Calculated properties

MACE-MPA-0 (machine-learned potential) gives EuZnSi (P63/mmc) an atomic volume of 22.1 Å³ per atom. When it is measured, the volume is 23.02 Å³/atom (diffraction). PET-OMAD-S (machine-learned potential) predicts that Ta3Nb3GaPt (R3) (1 + 1 superlattice) has an isotropic shear modulus μ (Hill approximation) of 74.21 GPa, a VRH Young's modulus of 196.2 GPa, a highest Γ-point phonon frequency of the simulation cell of 249.4 cm^-1, a Poisson's ratio (Hill) of 0.322, a longitudinal wave speed c_L in a polycrystal of 4.598 km/s and a S-wave velocity of the polycrystalline material of 2.356 km/s. DFT-HSE06 gives tetragonal SiGeO4 (I-4) (3:3 superlattice) a theoretical band gap of 6.35 eV. SevenNet-0 (machine-learned potential) predicts that Pb2SeS (R-3m) (2 + 2 superlattice) has a bulk modulus K of 45 GPa. DFT (LDA) predicts that Cd2TeSSe4 (C2/m) (2 + 2 superlattice) has an enthalpy of formation of -0.17 eV/atom. DFT-HSE06 predicts that orthorhombic La2VWN4 (Pmma) (2:2 superlattice) has an atomic volume of 13.8 Å³ per atom. PET-OMat-S (machine-learned potential) gives orthorhombic TiSnO4 (Pca21) (2:2 superlattice) an atomic volume of 11.4 Å³ per atom. MACE-MPA-0 (machine-learned potential) gives rutile NbO2 an enthalpy of formation of -2.59 eV/atom. In experiments on it, the formation enthalpy is -797 kJ/mol, or -2.75 eV/atom (rutile type). HSE06+BSE gives zircon-type TiSiO4 a binding energy of the lowest zero-momentum exciton of 0.466 eV, an energy of the first bright exciton of 4.073 eV and a refractive index at λ = 589 nm from the Bethe–Salpeter equation of 2.377. DFT-r2SCAN gives tetragonal Fe3Pt4Ni (I4/mmm) an enthalpy of formation of -0.32 eV/atom. r2SCAN-L gives orthorhombic CdSnSe (Cmme) a density of states N(E) averaged over approximately E_F ± 0.4 eV of 0.219 states/eV per atom. DFT-HSE06 predicts that hexagonal AgCuIn2 (P-6m2) has a density of states N(E) averaged over approximately E_F ± 0.4 eV of 0.285 states/eV per atom.